Simulation summary

With MACE-MPA-0 (machine-learned potential), we obtain for CdZnTe2 in No. 156 a GH of 15.19 GPa, a Young's modulus (Voigt–Reuss–Hill average) of 40.34 GPa, a stiffness matrix element C11 of 60.53 GPa, a stiffness matrix element C12 of 32.23 GPa, a stiffness matrix element C13 of 22.88 GPa and a stiffness matrix element C33 of 74.81 GPa.
With GGA-PBEsol, we obtain for Ta3Nb4Ru7 in No. 99 (+0.75% (001) biaxial strain) an electronic DOS in a window of about ±0.4 eV centered on the Fermi energy of 0.939 states/eV per atom.
Calculations on CaZn2Cu3 in No. 65 (-1.5% [100] uniaxial strain) with SevenNet-0 (machine-learned potential) yield a strain energy per atom of 0.585 meV per atom and an applied uniaxial stress (σ > 0 for tension) of -0.769 GPa.
Calculations on Si in Ia-3 with PET-MAD-S 1.6 (machine-learned potential) yield an average volume per atom of 18.4 Å3/atom. In the lab, Si (Ia-3) shows a volume of 18.26 Å³/atom (diffraction).
Calculations on an ultrathin sheet of WMoO6 (uniaxial strain εxx = -1.2%, x ∥ shortest lattice vector) with HSE06@PBE yield a calculated Eg of 2.99 eV.
Calculations on SnGeSi6 in No. 160 with r²SCAN yield a θD from elastic constants of 489.0 K.
Calculations on TlGaTe2 in I4/mcm (-1.5% uniaxial strain along [001]) with GGA-PBE yield a strain energy per atom of 1.197 meV per atom and an applied uniaxial stress (σ > 0 for tension) of -0.794 GPa.
Calculations on CrTiNbN3 in No. 156 with WC yield a total magnetic moment per atom of 0.37 μB per atom.